Calculated properties

Within r²SCAN+D3(BJ), rhombohedral HfSn2Se6 (space group R-3) (+2.4% uniaxial strain along [11-20]) (remark: without LO-TO splitting) is found to have a highest Γ-point phonon frequency of 235 cm⁻¹. Within r²SCAN, tetragonal Zr2CuH2 (space group I4/mmm) (on the lattice of Zr2PdH2) (remark: without LO-TO splitting) is found to have a highest Γ-point phonon frequency of 1158 cm⁻¹. Within vdW-DF-C09, B1 InP (-0.5% biaxial strain in the (110) plane) (remark: without LO-TO splitting) is found to have a highest Γ-point phonon frequency of 183 cm⁻¹. Experiment gives InP (F-43m) a highest zone-centre phonon of 304 cm⁻¹ (at room temperature, by Raman scattering, on a single crystal). orthorhombic TaIrRhNi (space group Pmmm) was studied in PBEsol (remark: without LO-TO splitting), where its highest Γ-point phonon frequency equals 225 cm⁻¹.